Calculated properties

Calculations on BiMnO3 [C2/c] (spins alternating (100) planes) with DFT-PBEsol yield a largest local spin magnetic moment μ$_{spin}$ of 4.165 Bohr magnetons and a total energy relative to the ferromagnetically initialized calculation of 104.8 meV per Mn atom. Experiment gives BiMnO3 (monoclinic perovskite, C2) an ordered moment of 3.2 μB (for Mn, 20 K, neutron powder diffraction).

With HSEsol, we obtain for cubic HfFe$_{2}$ [#227] (all spins aligned parallel) a largest local spin magnetic moment μ$_{spin}$ of 2.704 Bohr magnetons.

With hybrid DFT (HSE06), we obtain for cubic CsCoO$_{2}$ [#227] a largest local spin magnetic moment μ$_{spin}$ of 2.990 Bohr magnetons. As measured, CsCoO2 (Cmce) has an ordered moment of 2.628 μB (for Co, 300 K, neutron powder diffraction).

Calculations on tetragonal K$_{2}$VCl$_{5}$Br [#107] with hybrid DFT (HSE06) yield a largest local spin magnetic moment μ$_{spin}$ of 1.185 Bohr magnetons.